Simulation summary

Crystal	Symmetry	System	experimental value	Functional	Result
SnS	-	ultrathin sheet	-	HSE06	computed band-gap energy 1.5 eV
HfCo2	Fd-3m	at 6 GPa	HfCo2 (Fd-3m) at ambient pressure: volume = 13.68 Å³/atom (diffraction)	r2SCAN	V/N 13 Å^3/atom
rock-salt ZrN	-	-	volume = 11.99 Å³/atom (diffraction)	PBEsol	V/N 12 Å^3/atom
AuAl2Bi2	C2/c	-	-	MACE-MPA-0 (machine-learned potential)	Voigt–Reuss–Hill shear modulus 12.41 GPa; E_VRH 34.62 GPa
tetragonal CsAgO	I4/mmm	(001) plane strained biaxially by -1%	-	PBE	strain energy E_s 0.743 meV per atom; average in-plane stress (tensile positive) -0.431 GPa
monoclinic BiVO₄	P2/m	-	-	LAK	computed band-gap energy 0.1 eV
sillimanite (Al2SiO5)	Pnma	-	band gap = 9.1 eV (single crystal, XPS valence edge plus core-level electron energy loss onset)	PBE	computed min. direct gap 5.263 eV
tetragonal HfTiVN₃	I4mm	(001) plane strained biaxially by -2.4%	-	PBEsol	N(E) within ~0.2 eV of E_F 0.434 states/eV per atom; strain energy E_s 29.04 meV per atom; average in-plane stress (tensile positive) -20.41 GPa